Computed values

vdW-DF predicts that In2Ti2O7 in C2/m (+2% biaxial strain in the (001) plane) has a total energy per atom referenced to zero strain of 6.049 meV atom⁻¹ and an avg. in-plane stress (+ = tension) of 3.165 GPa.
MACE-MPA-0+D3(BJ) (machine-learned potential) predicts that ordered NaSr0.5Ca0.5MgSiN3 in C2 has a volume of 13 Å³/atom.
DFT (PBEsol) predicts that Ta2SnSe4 in Imm2 has a N(E) within ~0.2 eV of E_F of 0.315 states/eV per atom.
GW (G₀W₀@HSE06) predicts that Ge2H6O2S in Cmcm (-1.5% strain applied along the [010] axis) has a calculated lowest direct bandgap of 5.757 eV.
HSE06 hybrid DFT gives InBN2 in P-6m2 (on the lattice of GaBN2) a calculated band gap E_g of 0.0 eV.
CHGNet 0.3.0 (machine-learned potential) gives O9Pb3SnTi2 in P4/mmm (at a pressure of 1.5 GPa) a volume of 13 Å³/atom.
r2SCAN meta-GGA predicts that diyttrium carbide electride ((10-10) in-plane biaxial strain of -1.5%) has a c lattice constant of 18.08 angstrom, a mass density of 4.645 g/cm3, an avg. NN distance r_NN of 2.469 angstrom, a minimum distance from C to its nearest neighbors of 2.469 angstrom, a distance from C to its farthest first-shell neighbor of 2.494 angstrom and an out-of-plane strain ε_⊥ for the (10-10) orientation of 0.690 %. In experiments on unstrained Y2C (R-3m), a = 3.625, c = 17.964 Å (diffraction).
HSE06 hybrid DFT gives CdO3Pb2 in I4/mmm a calculated band gap E_g of 2.1 eV.
HISS gives AuCo4 in I4/m (opposite spins on successive (001) layers) a net spin moment of 0.0 μ_B/atom.
MACE-MPA-0 (machine-learned potential) predicts that NbZn6Zr in Cmmm (atomic ordering with Cmmm symmetry) has a bulk elastic modulus of 143 GPa.
BLYP+U+D4 gives MgZn3Se4 in Cm (Cm order with 46% unlike pairs) a volume of 24 Å³/atom.
rSCAN gives a two-dimensional structure of ordered In0.75Ga0.25Te (-1.5% uniaxial strain along the shortest lattice vector) (remark: doubtful) an ionisation energy of 5.7 eV.